Simulation summary

ordered In₀.₅Al₀.₅N (Pna2₁)
functional: HSEsol
theoretical band gap: 2.87 eV
lab value: In0.5Al0.5N (alloy, wurtzite, P63mc): optical gap = 2.56 eV (film, sputtered on sapphire, degenerate n-type 10^20-10^21 cm-3, Burstein-Moss shifted)

Ag2S (Cmcm)
functional: HSE06
theoretical band gap: 1.68 eV
lab value: Ag2S (P21/c): band gap = 1.1 eV

Sc₄Ge₂C (I4/mmm)
functional: PBEsol
theoretical band gap: 0.00 eV

SnNaP (P6₃mc)
functional: r2SCAN+rVV10
theoretical band gap: 0.84 eV
lab value: optical gap = 0.95 eV (from a Tauc plot for an indirect gap, at an unstated temperature, by diffuse reflectance)

PtBa₂O₃ (Immm)
functional: an optimally tuned hybrid with spin-orbit coupling
theoretical band gap: 1.96 eV

RuBa₃O₆ (P2₁/c)
functional: HSE06
theoretical band gap: 1.33 eV

Be₂ZnSe₃ (Cc), start: r²SCAN
functional: GW (G₀W₀@r2SCAN)
theoretical band gap: 4.14 eV

Zn₃Sr₂O₅ (Immm)
functional: HSE06
theoretical band gap: 2.01 eV

DyFeO₃ orthoferrite
functional: r2SCANh
remark: 4f levels left out
theoretical band gap: 3.06 eV
lab value: DyFeO3 (Pnma): band gap = 2.1 eV (nanostructure)

zinc-blende magnesium selenide
functional: HSE06
theoretical band gap: 3.62 eV
lab value: band gap = 4.0 eV (zincblende)

Ga₄HgSb₄Te (R3m)
functional: r2SCANh
theoretical band gap: 0.60 eV

TiAgLaO₄ (P4/nmm)
functional: r2SCAN+rVV10
theoretical band gap: 1.94 eV

Rb3AuSn4 (Pmmn)
functional: HSE06
theoretical band gap: 0.96 eV

In₄ZnP₄S (R3m)
functional: HSE06
theoretical band gap: 1.38 eV

ammonium tin tribromide (Pnma)
functional: HSE06
theoretical band gap: 3.46 eV

BiSbTe3 (P2/m)
functional: rev-vdW-DF2
theoretical band gap: 0.11 eV